With MACE-MPA-0 (machine-learned potential), we obtain for Fe3CoNi2 (space group P4/mmm) an elastic stiffness c44 of 102.3 GPa, a VRH Poisson's ratio of 0.326, a polycrystalline longitudinal elastic wave velocity v_l of 5.428 km/s, a transverse elastic wave velocity in the polycrystal of 2.758 km/s and a Debye temperature derived from elastic moduli of 408.0 K. Calculations on Na2Pd3O4 (space group Immm) (under uniaxial strain of -1% in the [001] direction) with MACE-MPA-0 (machine-learned potential) (remark: without LO-TO splitting) yield a highest phonon wavenumber at q = 0 (without LO–TO splitting) of 519 cm^-1. With r2SCAN, we obtain for ordered Mo0.5W0.5Pt5 (space group C2/m) an atomic volume of 15.3 Å³ per atom. Calculations on Ba4As2HBr (space group R-3m) with r2SCAN yield a ρ of 4.559 g/cm^3, a mean nearest-neighbor separation of 3.251 Å, a lattice parameter a of 4.757 Å, a lattice parameter c of 43.49 Å and an average nearest-neighbor distance at the 6-coordinate Ba site of 3.297 Å. Calculations on HfPdCuIn (space group F-43m) ((110)-plane biaxial strain: +4.5%, cell clamped out of plane) with LDA (VWN) yield a theoretical E_g of 0.00 eV. Calculations on Cd2Zn4SOTe4 (space group C2) with PBEsol yield an E_f of -0.49 eV atom⁻¹. Calculations on MgPb2Zn2S5 (space group R3m) with OFR2 yield a theoretical smallest valence-to-conduction band gap at the same k-point of 1.498 eV. With r2SCAN, we obtain for rhombohedral BaTiO3 (space group R3m) (+2.25% uniaxial strain along [11-20], other dimensions held) a strain energy of 4.994 meV per atom and a σ (uniaxial, tension positive) of 5.235 GPa. With LDA, we obtain for NbNiSn (space group F-43m) a compression modulus of 169 GPa. With r2SCAN+rVV10, we obtain for La2NiP2 (space group I4/mmm) a DOS near E_F (about ±0.2 eV) of 0.260 states/eV per atom. Calculations on TaRh (space group P2_1/m) with HSE06 yield an atomic volume of 15.7 Å³ per atom. Calculations on scheelite-type CaMoO4 (under uniaxial strain of -1.5% in the [110] direction) with PET-OMAD-S (machine-learned potential) (remark: without LO-TO splitting) yield a highest phonon wavenumber at q = 0 (without LO–TO splitting) of 866 cm^-1. In experiments on unstrained CaMoO4 (I41/a), the highest zone-centre phonon is 879 cm⁻¹ (spontaneous Raman). Calculations on Nb5Fe (space group P4/mmm) (-0.8% (001) biaxial strain) with r2SCAN yield an atomic volume of 16.8 Å³ per atom. Calculations on Be2CdZnSe4 (space group R3m) with r2SCAN+D4 (remark: doubtful: it includes the strain energy of another functional's geometry) yield an E_f of -0.79 eV atom⁻¹. With PET-OMAD-S (machine-learned potential), we obtain for Mg2LaZn4 (space group I4/mmm) an elastic stiffness c11 of 106.2 GPa, an elastic stiffness c12 of 40.36 GPa, an elastic stiffness c13 of 29.42 GPa, an elastic stiffness c33 of 84.06 GPa and an elastic stiffness c44 of -170.0 GPa. With rVV10, we obtain for Tl4BiSb3 (space group I4/mmm) (constrained to the In4BiSb3 lattice) a mean nearest-neighbor separation of 3.491 Å and an average nearest-neighbor distance at the 12-coordinate Tl site of 3.520 Å. With r2SCAN, we obtain for LaSc2InN4 (space group Pmmm) (on the lattice of YSc2InN4) a DOS near E_F (about ±0.2 eV) of 0.040 states/eV per atom. Calculations on PdTe2 (space group P-3m1) (uniaxially strained by +2% along [11-20], zero transverse strain) with LDA+SOC yield a DOS near E_F (about ±0.2 eV) of 0.514 states/eV per atom and a mean Fermi velocity ⟨v_F⟩ of 5.713 10⁵ m/s. With SevenNet-l3i5 (machine-learned potential), we obtain for WCoGe (space group P6_3mc) a compression modulus of 198 GPa. With TASK, we obtain for CuCNTe (space group R3m) an average electron effective mass of 0.60 m_e. Calculations on RuRhPt4Al6 (space group I4/mmm) with PET-OMat-S (machine-learned potential) (remark: without LO-TO splitting) yield a highest phonon wavenumber at q = 0 (without LO–TO splitting) of 355 cm^-1. Calculations on NaAg2Cl3 (space group I4/mmm) with LDA yield an E_f of -1.00 eV atom⁻¹. Calculations on Sr4Sc4In3Ga (space group I4mm) (-1% uniaxial strain along [110]) with PBEsol (remark: without LO-TO splitting) yield a highest phonon wavenumber at q = 0 (without LO–TO splitting) of 223 cm^-1. With WC, we obtain for WNbMoAl (space group P4mm) (remark: doubtful) a mean Fermi velocity ⟨v_F⟩ of 2.860 10⁵ m/s.